{"compound": "BAs", "space_group": "P63/mmc", "method": "rev-vdW-DF2", "remark": "doubtful", "c-axis lattice parameter [Å]": 7.448}
{"compound": "Na2IrO3", "space_group": "C2/m", "system": "uniaxial strain ∥ [010]: +2.4%, transverse dimensions constant", "method": "GGA-PBEsol", "density of states within about 0.4 eV of the Fermi energy [states/eV per atom]": 0.477, "DOS spin polarization near EF [%]": -36.09, "maximum local spin moment [μB]": 0.431, "strain energy [meV per atom]": 3.484, "stress along the uniaxial loading direction (positive for tension) [GPa]": 4.285, "lab value": "unstrained Na2IrO3 (C2/m): ordered moment 0.22 μB (single crystal, for Ir, single-crystal neutron diffraction)"}
{"compound": "CsNaCd8Bi6", "space_group": "Pmmm", "system": "-0.75% biaxial strain in the (001) plane", "method": "GGA-PBE", "cell volume per atom [A^3/atom]": 33.4}
{"compound": "ordered Sc0.5Al0.5N", "space_group": "P4/mmm", "method": "GGA-PBE", "cell volume per atom [A^3/atom]": 10.2}
{"compound": "bct C", "space_group": "I4/mmm", "method": "GGA-PBEsol", "polycrystalline shear modulus in the Voigt-Reuss-Hill approximation [GPa]": 423.5, "Young's modulus E in the Hill approximation [GPa]": 949.1, "c11 [GPa]": 951.4, "c12 [GPa]": 182.5, "c13 [GPa]": 67.99, "lab value": "C (Fd-3m): shear modulus 535.7 GPa (295 K, Voigt-Reuss-Hill average of measured elastic constants); C (diamond, Fd-3m): Young's modulus 1143 GPa"}
{"compound": "KLaTi2O6", "space_group": "Amm2", "system": "-0.5% biaxial strain in the (001) plane", "method": "RPBE", "strain energy [meV per atom]": 0.753, "avg. in-plane stress (+ = tension) [GPa]": -1.569}
{"compound": "ordered AlAs0.5Sb0.5", "space_group": "P3m1", "method": "DFT-LDA", "remark": "doubtful: it includes the strain energy of another functional's geometry", "formation energy [eV per atom]": -0.27}
{"compound": "NaFeO2", "space_group": "C2/m", "system": "+1% biaxial strain in the (100) plane, other dimensions held", "method": "LDA+U", "maximum local spin moment [μB]": 4.149, "lab value": "unstrained NaFeO2 (β, Pna21): ordered moment 4.2 μB (for Fe, 290 K)"}
{"compound": "BaCdSn2", "space_group": "Amm2", "method": "LAK", "density of states within about 0.2 eV of the Fermi energy [states/eV per atom]": 0.400}
{"compound": "TiReS2Se2", "system": "sheet", "method": "WC", "remark": "doubtful", "vacuum work function [eV]": 5.59}
{"compound": "Ta4WC5", "space_group": "R-3m", "method": "MACE-MPA-0 (machine-learned potential)", "formation energy [eV per atom]": -0.47}
{"compound": "Ba2PbSnO6", "space_group": "P4/mmm", "system": "+1% (001) biaxial strain", "method": "SevenNet-l3i5 (machine-learned potential)", "strain energy [meV per atom]": 2.358, "avg. in-plane stress (+ = tension) [GPa]": 2.373}
{"compound": "PbMn2GeO6", "space_group": "P4mm", "method": "rev-vdW-DF2", "theoretical bandgap [eV]": 0.00}
{"compound": "ordered Sn0.2Si0.8C", "space_group": "P3m1", "method": "PBE+D3(BJ)", "hole effective mass mh* harmonically averaged over directions [m0]": 0.610}
{"compound": "HgS", "space_group": "P63mc", "system": "started as P63mc (form 1)", "method": "GGA-PBEsol", "c44 [GPa]": 13.28, "ν_VRH": 0.380, "polycrystalline longitudinal sound velocity [km/s]": 3.270, "polycrystalline transverse sound velocity [km/s]": 1.441, "ΘD (elastic) [K]": 164.4, "lab value": "HgS (cinnabar, P3121): longitudinal speed of sound 2.4 km/s, transverse speed of sound 1.27 km/s; HgS (phase not stated): Debye temperature 152 K (calorimetric, extrapolated to 0 K)"}
{"compound": "TiNbCl6", "space_group": "Fm-3m", "system": "at 1 gigapascals", "method": "GGA-PBE", "cell volume per atom [A^3/atom]": 27.8}